Computed values

formula	symmetry	case	method	result	lab value
AgAl3NiPtZr3	P-62m, No. 189	-	MACE-MPA-0 (machine-learned potential)	bulk modulus 122 GPa	-
Ba3S4Sn	P4/mmm, No. 123	-	BEEF-vdW	calculated smallest direct gap 1.145 eV	-
B2 CoFe	Pm-3m	+4.5% biaxial strain in the (110) plane	r²SCAN	volume 12 Å³ per atom	unstrained CoFe (Pm-3m): volume = 11.66 Å³/atom (diffraction)
HgN2Sn	I-42d, No. 122	-	vdW-DF-C09	calculated band gap 0.0 eV	-
Co2P2Y	I4/mmm, No. 139	-	r²SCAN	density of states within about 0.2 eV of the Fermi level 0.314 states/eV per atom; spin polarisation near the Fermi level 4.88 %; shear modulus (Hill average) 111.2 GPa; Young's modulus (Hill average) 268.9 GPa; elastic constant C11 317.1 GPa; elastic constant C12 68.01 GPa	-
Ag5Mo2Rh	Amm2, No. 38	-	GGA-PBEsol	energy of formation 0.5 eV per atom	-
CoPu2	P-62m, No. 189	(0001) in-plane biaxial strain of +2.4%	GGA-PBEsol	strain normal to the (0001) plane -4.330 %	-
Au2La3	P4/mbm, No. 127	-	PET-OMAD-S (machine-learned potential)	lowest optical phonon at the zone centre (negative if imaginary) -32.64 cm⁻¹	-